rock-salt CdTe [Fm-3m, no. 225] was studied in PBEsol, where its cell volume per atom equals 27 Å³/atom. When CdTe (F-43m) is measured, the volume is 34.01 Å³/atom (diffraction).
Within PBEsol, RhPt [P4/mmm] is found to have a cell volume per atom of 14 Å³/atom.